formula  space group  functional  remark  volume [Å³/atom]  lab value
orthorhombic Ta3NbO10  Amm2  WC  -  17.2  -
trigonal MnFeCo  P3m1  MEAM (force field)  -  11.7  -
rhombohedral Ti2Te2P  R-3m  r2SCAN+D3(BJ)  -  21.8  -
CdHg3Te4  P-43m  PBEsol+D3(BJ)  -  33.1  -
orthorhombic WRuP2  Pmn2_1  GGA-PBEsol  -  13.7  -
hexagonal SrIn2  P6_3/mmc  SevenNet-0 (machine-learned potential)  -  30.6  -
monoclinic H2YGaO4  Pm  GGA-PBE  -  10.0  -
hexagonal tungsten mononitride (WN)  P6_3mc  GGA-PBEsol  -  11.6  WN (P-6m2): volume = 10.23 Å³/atom (diffraction)
YScTa2O8  P2  MACE-MPA-0+D3(BJ) (machine-learned potential)  -  12.3  -
monoclinic HfMoO5  Pm  GGA-PBEsol  -  13.5  -
ThCr2Si2-type BaRu2As2  -  PET-MAD-S 1.6 (machine-learned potential)  -  21.5  -
fcc platinum  -  GGA-PBE  -  15.6  volume = 15.08 Å³/atom (diffraction)
WC-type niobium nitride  -  PET-MAD-S 1.6 (machine-learned potential)  -  11.0  volume = 10.44 Å³/atom (diffraction)
rhombohedral CoFe  R-3m  EAM (force field)  -  11.4  CoFe (Pm-3m): volume = 11.66 Å³/atom (diffraction)
3R-molybdenum disulfide  -  PET-OMat-S+D3(BJ) (machine-learned potential)  -  17.5  volume = 17.61 Å³/atom (diffraction)
orthorhombic Y3In3GaAlN8  C222  SevenNet-l3i5+D3(BJ) (machine-learned potential)  -  12.6  -
monoclinic Ti2GeO6  C2  PBE+U  -  16.7  -
Ca2TiSnO6  I4/m  SevenNet-l3i5+D3(BJ) (machine-learned potential)  -  12.0  -
tetragonal NaAgSc2Te3Se  P4/mmm  GGA-PBE  -  25.6  -
rhombohedral TiGePTe2  R3m  LDA  -  22.2  -
orthorhombic Ba2CaZr3O9  Amm2  GGA-PBE  -  14.9  -
rutile vanadium dioxide  P4_2/mnm  CHGNet 0.3.0 (machine-learned potential)  doubtful: it relaxed to a cell whose proportions differ from the given one's by over 8%  10.3  volume = 9.77 Å³/atom (diffraction)
As  Cmce  PBE+D3(BJ)  -  21.7  volume = 22.43 Å³/atom (diffraction)
trigonal AlGa5N6  P31m  PET-MAD-S 1.6 (machine-learned potential)  -  11.2  -